DFT results

Within HSEsol, MgBePb2P4 in I-4, no. 82 is found to have a theoretical band gap of 0.80 eV. KRb3Pd2H4 in Amm2, no. 38 (-2.4% axial strain along [010] at fixed cross-section) was studied in r2SCAN, where its energy relative to the unstrained cell equals 1.651 meV/atom and its uniaxial stress, positive in tension equals -0.998 GPa. scheelite ZrGeO4 (-0.8% (100) biaxial strain) was studied in HSE06, where its volume equals 10.3 Å³ per atom. When unstrained ZrGeO4 (I41/a) is measured, the volume is 10.41 Å³/atom (diffraction). Within PBEsol, InB4Sb5 in Imm2, no. 44 is found to have a density of states within about 0.2 eV of the Fermi level of 0.141 states/eV per atom.